DFT results

- HfGeO4 (space group I41/amd), (110) surface, 11.8 Å film: TASK valence band maximum below the vacuum level 8.1 eV
- intermetallic Ba<sub>2</sub>IrPdIn<sub>4</sub> (space group Amm2, no. 38): HSE06 hybrid DFT calculated E<sub>gap</sub> 0.0 eV
- Ta2Ti3C5 (space group Immm): DFT (PBEsol) θ<sub>D</sub>^el 741.2 K
- NbMoF6 (space group P4/mmm): DFT (PBEsol) (remark: doubtful) average volume per atom 17 Å³ per atom
- L10 AuCu: r2SCAN meta-GGA unit-cell edge length a 2.870 Å, c 3.527 Å; vs experiment: a = 2.8, c = 3.67 Å (X-ray diffraction)
- SrIr<sub>2</sub>Si<sub>2</sub> (strontium iridium silicide), (100) surface slab, about 8 Å thick (on the ordered crystal's own axes): HISS workfunction 3.8 eV
- As<sub>4</sub>BiLa<sub>6</sub>Sb (space group C2, no. 5): PET-OMAD-S (machine-learned potential) bulk modulus B 61 GPa
- CaYCuTe3 (space group P21/m), (010) surface, 8.4 Å film: HSE12s calculated lowest direct bandgap 2.107 eV